| Formula | Symmetry | System | experimental value | Theory | Remark | Result |
|---|---|---|---|---|---|---|
| hexagonal Ti$_{5}$Ta | P$\bar{6}$2m | - | - | PET-OMAD-S (machine-learned potential) | doubtful: the cell is unstable against strain in DFT | shear modulus (Hill average) 53.73 GPa; Young's modulus (Hill average) 140.7 GPa; elastic constant C11 199.8 GPa; elastic constant C12 81.00 GPa; elastic constant C13 81.81 GPa; elastic constant C33 218.2 GPa |
| Tl3VSe4 | I-43m | +1.5% biaxial strain in the (111) plane | - | HISS | - | computed band gap 2.60 eV |
| SrCaSb4 | P-1 | -0.5% biaxial strain in the (001) plane | - | DFT (PBEsol) | - | computed band gap 0.00 eV |
| orthorhombic CsLuScF$_{7}$ | Amm2 | - | - | hybrid DFT (HSE06) | doubtful: it includes the strain energy of another functional's geometry | energy of mixing from CsSc2F7 and CsLu2F7 in the Cmmm structure 7.533 meV/atom |
| cubic Cs$_{2}$NaInH$_{6}$ | Fm$\bar{3}$m | - | - | DFT (PBEsol) | - | computed smallest direct gap 1.636 eV |
| Ba2V3O9 | P21 | +2.25% uniaxial strain along [001] | unstrained Ba2V3O9 (P21): volume 14.70 Å³/atom (diffraction) | DFT (r2SCAN) | - | volume 15.1 Å³/atom |
| trigonal Hf$_{2}$ZrCN$_{2}$ | P3m1 | +1.5% [11$\bar{2}$0] uniaxial strain | - | DFT (r2SCAN) | - | density of states within about 0.2 eV of the Fermi level 0.259 states/eV per atom; energy relative to the unstrained cell 3.529 meV/atom; uniaxial stress, positive in tension 6.221 GPa |
| tetragonal Ca$_{2}$HgNSb | P4/mmm | - | - | PET-OMAD-S (machine-learned potential) | - | formation energy -0.68 eV/atom |
| La2S2Te | Immm | - | - | DFT (PBEsol) | - | volume 34.8 Å³/atom |
| trigonal Zr$_{3}$NbAl$_{2}$C$_{2}$ | P3m1 | - | - | DFT (r2SCAN) | - | formation energy -0.73 eV/atom |
| Ca2In3GaTe8 | Pm | +1.2% biaxial strain in the (010) plane | - | PET-OMat-S (machine-learned potential) | - | volume 35.2 Å³/atom |
| cubic ScPtCuIn | F$\bar{4}$3m | - | - | HSE12 | - | density of states within about 0.2 eV of the Fermi level 0.368 states/eV per atom; mean Fermi velocity 7.468 10⁵ m/s |